First-principles data

Crystal	Symmetry	System	Functional	Volume per atom [Å³/atom]	observed
In$_2$SrCl$_4$	I$\bar{4}$2d	-	r2SCAN+rVV10	27.7	-
Na4Mg2Bi2Sb3	P4/nmm	-	DFT-r2SCAN	28.2	-
CsWO3F	Cm	-	DFT-r2SCAN	16.8	-
Nb$_2$Zr$_3$Si$_5$	Cmcm	-	DFT-r2SCAN	16.6	-
inverse perovskite Ba$_3$SiO	-	-	r2SCAN+rVV10	30.4	-
NbOCl$_2$	C2	-	rev-vdW-DF2	20.3	-
Li2TiO3	Immm	-	DFT-r2SCAN	8.6	Li2TiO3 (C2/c): volume = 8.86 Å³/atom (diffraction)
Ca$_2$N	R$\bar{3}$m	-	r2SCAN+rVV10	23.7	volume = 24.02 Å³/atom (298 K, diffraction)
HfAl$_3$ZnN$_5$	R3m	-	r2SCAN+rVV10	11.1	-
LiAl3	P63/mmc	-	DFT-PBEsol	16.1	-
K2AgVSe4	Fddd	-	r2SCAN+rVV10	28.0	volume = 28.67 Å³/atom (diffraction)
rock-salt CsF	-	-	DFT-r2SCAN	27.2	volume = 27.11 Å³/atom (diffraction)
Al$_2$Be$_2$Cu$_2$Co$_3$	I4/mmm	-	DFT-r2SCAN	10.3	-
YBiWO6	C2	-	DFT-r2SCAN	13.5	-
Sc2(CN2)3	C2/m	-	r2SCAN+rVV10	13.3	-
MoTeO$_5$	Ima2	-	r2SCAN+rVV10	15.4	-
K2Na3InO4	Pnnm	-	DFT-r2SCAN	16.5	volume = 16.69 Å³/atom (diffraction)
half-Heusler MgLiN	-	-	DFT-HSE06	10.1	-
Sc$_3$LiO	Pm$\bar{3}$m	-	DFT-r2SCAN	17.6	-
Sc$_2$Te$_3$	R$\bar{3}$c	non-spin-polarized	r2SCAN+rVV10	30.1	Sc2Te3 (Fddd): volume = 29.41 Å³/atom (298 K, diffraction)
ScKBrCl$_2$	Cmcm	-	r2SCAN+rVV10	27.0	-
ThY$_3$C$_4$Cl$_4$	Cm	-	r2SCAN+rVV10	20.2	-
Ga$_4$MoLi$_2$	I4/mmm	-	DFT-r2SCAN	15.7	-
AlGeS3	R-3	-	r2SCAN+D4	19.9	-